Calculations on dolomite-type SrSnB2O6 (R-3, No. 148) with r2SCAN with independent particles and HSE06's gap yield a Abbe number of 62.0, a spread of the onset of absorption between polarisations of 0.54 eV, an electronic permittivity by independent particles of 2.89, a limiting solar efficiency of a film 500 nm thick of 0.0 % and an absorption coefficient at 589 nm of 0.00 per μm.

With r2SCAN+U, we obtain for CuMgV2O7 (Cc) (temperature: 300) a share of the heat-carrying phonons' scattering that is by four-phonon collisions at 300 K by the Boltzmann equation in r2SCAN+U of 37.7 % and a free path beyond which half of the heat is carried at 300 K by the Boltzmann equation in r2SCAN+U of 3.2 nm.

With r2SCAN meta-GGA, we obtain for Sc5S7 (C2/m) a product of λ and the phonons' mean square energy in r2SCAN, with any correction for spin-orbit coupling of 194 meV² and a logarithmic mean energy of the phonons that couple of 24.5 meV.

Calculations on CdGeO3 ilmenite (R-3) with r2SCAN meta-GGA yield a volume of 11 Å³/atom. Experimentally, CdGeO3 (C2/c) has a volume of 12.98 Å³/atom (diffraction).